Within SG4, IrLi2NaH6 (P-3m1, No. 164) (remark: doubtful) is found to have a hole eff. mass (directional harmonic avg.) of 2.188 m₀. Within r²SCAN+SOC, Cu3Pd5 (P4/mmm, No. 123) is found to have an electronic DOS in a window of about ±0.2 eV centered on the Fermi energy of 0.915 states/eV per atom. AuUSb2 (P4/nmm, No. 129) (+3% (001) biaxial strain) was studied in r²SCAN+SOC, where its net spin moment equals 0.00 μB per atom. In experiments on unstrained AuUSb2 (P4/nmm), the saturation moment per atom is 0.2 μB (1.9 K, spontaneous magnetization). Within HSE06, NiCuPt (Imma) (at 4.5 GPa) is found to have an electronic DOS in a window of about ±0.2 eV centered on the Fermi energy of 0.247 states/eV per atom, a spin polarization near EF of -12.76 % and a largest local spin magnetic moment μ_spin of 0.824 μ_B.